DFT results

formula & symmetry & case & theory & remark & result & experiment \\
\hline
Li2H2SO5 & #4 & - & GGA-PBEsol & - & calculated VBM–CBM gap 5.80 eV & - \\
MnCuInAl & P4mm & (110) surface, 4.2 Å film & GGA-PBE & - & DOS near E_F (about ±0.2 eV) 0.654 states/eV per atom; max. atomic spin moment m_s 3.396 μ_B & - \\
Pd2Ni5 intermetallic & #12 & (100)-oriented surface, slab thickness = 12.5 Å & DFT-LDA & - & average nearest-neighbor distance 2.411 Å; slab thickness between the outermost nuclei 11.32 Å; shortest interatomic distance d_min 2.312 Å & - \\
Mg3Zn2O5 & C2/m & (100) surface, 4.4 Å film & rigid-ion Morse (force field) & - & surface energy 2.89 J/m2 & - \\
CuTe2I(110) & #14 & slab thickness = 8.0 Å & GGA-PBEsol & - & conduction band minimum below the vacuum level 5.03 eV & - \\
NaCl-type strontium monotelluride & - & Sb at the Te position (SbTe), sublattice concentration 1/16 & GGA-PBE & doubtful & cell spin magnetic moment 0.250 μ_B; max. atomic spin moment m_s 0.106 μ_B & - \\
rh-indium sesquioxide(0001) & - & slab thickness = 9.7 Å & GGA-PBEsol & - & average nearest-neighbor distance 2.083 Å; slab thickness between the outermost nuclei 7.375 Å; shortest interatomic distance d_min 1.994 Å & - \\
RuFe2Co2Ni intermetallic & #107 & - & GGA-PBEsol & - & DOS near E_F (about ±0.4 eV) 1.196 states/eV per atom; degree of spin polarisation around E_F -8.55 %; max. atomic spin moment m_s 2.435 μ_B & - \\
molybdenum(110) & #229 & slab thickness = 15.6 Å & MACE-MPA-0 (machine-learned potential) & - & surface energy 2.76 J/m2 & Mo (Im-3m): mean surface energy = 3 J/m² \\
TiGeO4(010) & #65 & slab thickness = 16.1 Å & GGA-PBEsol & - & surface energy 1.03 J/m2 & - \\
Li3AlGa2O6 (lithium aluminum gallium oxide) & #12 & - & GGA-PBEsol & - & hole effective mass m_h* harmonically averaged over directions 1.617 m0; G_Hill 88.33 GPa; Young's modulus (Voigt–Reuss–Hill average) 218.5 GPa; frequency of the highest optical mode at Γ in the computed cell 603.2 cm⁻¹; energy relative to the composition-weighted average of LiAlO2 and LiGaO2 in their R-3m forms 7.138 meV/atom; Poisson's ratio ν_H in the Hill approximation 0.237 & - \\
TiCo2Mn intermetallic & #225 & (110)-oriented surface, slab thickness = 6.0 Å & revPBE & doubtful & vacuum work function 4.01 eV & - \\
cobalt distannide(101) & #140 & slab thickness = 8.2 Å & GGA-PBEsol & - & surface energy 0.93 J/m2 & - \\
germanium monophosphide & #12 & 2D form, thickness 1 layer & PBE+D3(BJ) & - & CBM effective mass 0.26 m0 & - \\
SnSi3CGe3 & #1 & neutral vacancy on the Si sublattice (VSi) (site 3 of 3), cell size N_atoms = 32 & GGA-PBE & doubtful: the moment doesn't fit the electron count, so bands are partly filled on this k-mesh & cell spin magnetic moment 0.716 μ_B; max. atomic spin moment m_s 0.144 μ_B & - \\
In2Al8P5As5 & #8 & - & r²SCAN & - & ρ 3.584 g cm⁻³; average nearest-neighbor distance 2.412 Å; unit-cell edge length a 20.80 Å; unit-cell edge length b 3.996 Å; c-axis lattice parameter 11.29 Å; ∠(a, c) of the conventional cell 105.7 degrees & - \\
cubic barium zirconium oxide & - & - & r²SCAN & - & mean atomic volume 14.9 Å^3/atom & volume = 14.73 Å³/atom (diffraction) \\
BiSb3Se2Te4 & Cm & neutral Se-on-Sb antisite (site 3 of 3), 30-atom cell & revPBE+D3(BJ) & doubtful & cell spin magnetic moment 0.084 μ_B; max. atomic spin moment m_s 0.028 μ_B & - \\
strontium dichloride(010) & #58 & slab thickness = 10.0 Å & r2SCAN+D3(BJ) & - & valence band maximum below the vacuum level 7.86 eV & - \\
B2 MgAg & Pm-3m & (110) surface, 7.0 Å film & DFT-LDA & doubtful: it includes the strain energy of another functional's geometry & surface energy 1.06 J/m2 & - \\
Co3Cu & I4/mmm & - & GGA-PBE & - & DOS near E_F (about ±0.2 eV) 1.219 states/eV per atom; ⟨v_F⟩ 2.599 10⁵ m/s; degree of spin polarisation around E_F -74.43 %; max. atomic spin moment m_s 1.768 μ_B & - \\
Cu3Au-type Ag3Au & - & - & GGA-PBEsol & - & DOS near E_F (about ±0.4 eV) 0.269 states/eV per atom; G_Hill 35.66 GPa; Young's modulus (Voigt–Reuss–Hill average) 98.21 GPa; frequency of the highest optical mode at Γ in the computed cell 173.0 cm⁻¹; mixing enthalpy (reference states: Ag and Au, both in space group Fm-3m) -45.04 meV/atom; Poisson's ratio ν_H in the Hill approximation 0.377 & - \\
MoTe2 & P21/m & - & PBE+D3(BJ) & - & unit-cell edge length a 6.337 Å; unit-cell edge length b 3.469 Å; c-axis lattice parameter 13.27 Å; ρ 8.018 g cm⁻³; average nearest-neighbor distance 2.729 Å; ∠(a, c) of the conventional cell 94.06 degrees & a = 6.327, b = 3.475 Å (1T' monoclinic, XRD, on the paper's own axes), density = 7.67 g/cm³ (β, monoclinic) \\
antimony sulfide bromide & #62 & P at the S position (PS), sublattice concentration 1/8 & PET-OMat-S (machine-learned potential) & doubtful: it includes the strain energy of another functional's geometry & energy of substitution 1.45 eV & - \\